Computed values

AM05 run on aluminium niobate (I-4m2), initial space group I-4m2 finished: reciprocal of the direction-averaged inverse hole effective mass = 2.613 m0
DFT-HSE06 run on ScAlN2 (C2/m) finished: calculated minimum direct band gap = 3.539 eV
DFT (LDA) run on La₃ZnN₃ (P4/mmm) finished: DOS within ~0.2 eV of EF = 0.430 states/eV per atom
DFT-r2SCAN run on LaCo₂B₂ (I4/mmm), -2% biaxial strain parallel to (001) finished: perpendicular strain ε⊥ along the (001) normal = 1.819 %
DFT-r2SCAN run on CsRbTeSe (P3m1) finished: calculated minimum direct band gap = 1.326 eV
DFT-HSE06 run on FrAgF₅ (C2/m) finished: calculated band gap = 0.0 eV
DFT-r2SCAN run on RhAg5 (P4/mmm) (remark: without LO-TO splitting) finished: top zone-centre optical mode = 188 cm-1
DFT-HSE06 run on Ag3AsO4 (P-43n), +1% biaxial strain in the (001) plane finished: calculated minimum direct band gap = 1.370 eV; vs expt.: unstrained Ag3AsO4 (P-43n): band gap 1.6 eV (powder)
r²SCAN+rVV10 run on AlSiS (R-3m) finished: a-axis lattice constant = 3.699 Å, unit-cell edge length c = 32.55 Å, volumetric mass density = 2.250 g cm⁻³, mean nearest-neighbour (NN) spacing = 2.328 Å
r²SCAN+SOC run on Mg₂PtSi₂ (P4/mbm) finished: mean atomic volume = 17 Å³/atom
DFT-r2SCAN run on NaRhGa (P4/nmm) finished: calculated band gap = 0.0 eV
DFT-PBEsol run on BeZn5Se6 (P3m1) finished: electron effective mass m* = 0.12 m0
DFT-PBEsol run on KGeO3 (P4mm) finished: out-of-plane (c-axis) ρλ product = 121.4 10⁻¹⁶ Ω m²
DFT-r2SCAN run on wurtzite zinc(II) oxide, uniaxial strain ε = -0.5% along [1-100] (remark: without LO-TO splitting) finished: top zone-centre optical mode = 546 cm-1; vs expt.: unstrained ZnO (P63mc): highest zone-centre phonon 551.7 cm⁻¹ (single crystal, 10 K, inelastic neutron scattering)
DFT-HSE06 run on Sr₂AgCd (Amm2) finished: DOS within ~0.2 eV of EF = 0.631 states/eV per atom, Fermi velocity averaged over the Fermi surface = 5.137 10⁵ m/s, modulus of rigidity (Hill average) = 9.57 GPa, Young's modulus E in the Hill approximation = 25.35 GPa, Hill-averaged Poisson ratio = 0.325, isotropic aggregate VP = 2.797 km s⁻¹
DFT-r2SCAN run on CaNiC2 (Amm2) finished: a-axis lattice constant = 3.674 Å, unit-cell parameter b = 4.517 Å, unit-cell edge length c = 6.001 Å, volumetric mass density = 4.096 g cm⁻³, mean nearest-neighbour (NN) spacing = 1.826 Å